First-principles data

Within MACE-MPA-0 (machine-learned potential), Hf3ZrMo2N6 (space group P-6m2) is found to have a cell volume per atom of 11.2 Å^3/atom.
Within SevenNet-0 (machine-learned potential), In3NAs2 (space group P3m1) (-1.5% uniaxial strain along [0001]) is found to have a cell volume per atom of 24.4 Å^3/atom.
Within DFT (PBEsol), zinc-blende magnesium selenide (space group No. 216) (P = 1.5 GPa) is found to have a cell volume per atom of 25.4 Å^3/atom.
In experiments on BaSnO3 (Pm-3m), the volume is 13.87 Å³/atom (diffraction). cubic barium stannate (space group No. 221) was studied in vdW-DF-C09, where its cell volume per atom equals 14.3 Å^3/atom.
Hg3STe2 (space group No. 36) was studied in optPBE-vdW, where its cell volume per atom equals 33.8 Å^3/atom.
ordered Nb0.5Ta0.5WSi (space group No. 42) was studied in MS-B86bl, where its cell volume per atom equals 15.2 Å^3/atom.
TiZr3SSe7 (space group P3m1) was studied in r²SCAN+D3(BJ), where its cell volume per atom equals 24.3 Å^3/atom.
Within optB88-vdW, Pd2LaCaAs2 (space group No. 164) is found to have a cell volume per atom of 22.0 Å^3/atom.
Within DFT (LDA), MgBeZn2S4 (space group R3m) is found to have a cell volume per atom of 18.1 Å^3/atom.
Within DFT (PBEsol), Ga2PdIrSr (space group No. 119) is found to have a cell volume per atom of 19.0 Å^3/atom.
Experimentally, unstrained SnS (Pnma) has a volume of 24.54 Å³/atom (diffraction). α-tin monosulfide (space group No. 62) (-2% strain applied along the [001] axis) was studied in PET-OMat-S (machine-learned potential), where its cell volume per atom equals 25.5 Å^3/atom.
Hf5ZrAs8 (space group I-4) was studied in PET-OMAD-S (machine-learned potential), where its cell volume per atom equals 18.7 Å^3/atom.